Co$_2$ZrGe (No. 225) by r2SCAN meta-GGA → V/N 13.7 A^3/atom
Ba4Ni3Cr(P2O7)4 (P1) by r²SCAN+U → crystallographic density D$_x$ 4.09 g cm⁻³, E$_{compound}$ − E$_{competing}$ phases 81 meV atom⁻¹
CuAl$_3$O$_6$ (No. 146) by r²SCAN+U → maximum on-site magnetic moment 1.00 Bohr magnetons, magnetization 0.27 T, energy by which FM order is favored over the best competing order 4 meV per magnetic atom
Mg$_3$Si$_2$Se$_6$ (No. 163) by the study of doping limits (r²SCAN+rVV10, against HSE06's band edges) → p-type doping limit relative to the valence band maximum 0.82 eV, n-type doping limit (E$_{CBM}$ − E$_F$) 1.39 eV, minimum of the electron and hole doping limits 0.82 eV
Ca2Al2Ge2Te (R-3m), start: HSE06 by GW (G0W0 from HSE06) → computed E$_g$ 0.60 eV
CoAlSi$_2$Te$_6$ (No. 146) by r²SCAN+rVV10 → modulus of rigidity (G) 20 GPa, Young's modulus of elasticity 49 GPa
Li$_4$BiInO$_6$ (No. 13) by r2SCAN meta-GGA → net spin moment 0.00 Bohr magnetons per atom
CaNiGe (Pnma) by r2SCAN meta-GGA → computed E$_g$ 0.00 eV
Na7Be8MnSiO4(AsO4)7 (P1) by r2SCAN meta-GGA (remark: the magnetic order is undecided) → maximum on-site magnetic moment 4.17 Bohr magnetons, magnetization 0.09 T, energy by which FM order is favored over the best competing order 0.0 meV per magnetic atom
Ag$_3$NbTe$_4$ (No. 215), point defect V$_{Ag}^{×}$, Ag-rich by r²SCAN+rVV10 → defect formation energy 0.82 eV
wurtzite-derived Zn2SbN3 (Cmc21) by HSE06 hybrid DFT → computed E$_g$ (direct) 0.89 eV, bandgap calculated with spin–orbit coupling (SOC) 0.90 eV [expt.: Zn2SbN3 (alloy, P63mc): band gap = 1.55 eV (film, 4.25 K, near-band-edge photoluminescence)]
Ba$_2$SrTi$_2$O$_7$(001) surface (No. 129) by r2SCAN meta-GGA → CBM depth below vacuum (semi-local functional) 0.97 eV, IE (semilocal DFT) 3.25 eV
BaCu11Al2 (Ibam) by r2SCAN meta-GGA → computed E$_g$ 0.00 eV
La$_2$Zr$_2$O$_7$ pyrochlore by r2SCAN meta-GGA → V/N 14.4 A^3/atom [expt.: volume = 14.35 Å³/atom (diffraction)]
NiMn$_4$O$_5$ (No. 87) by r²SCAN+U → net spin moment 0.00 Bohr magnetons per atom
MnUO$_4$ (No. 65) by r2SCAN meta-GGA → modulus of rigidity (G) 56 GPa, Young's modulus of elasticity 149 GPa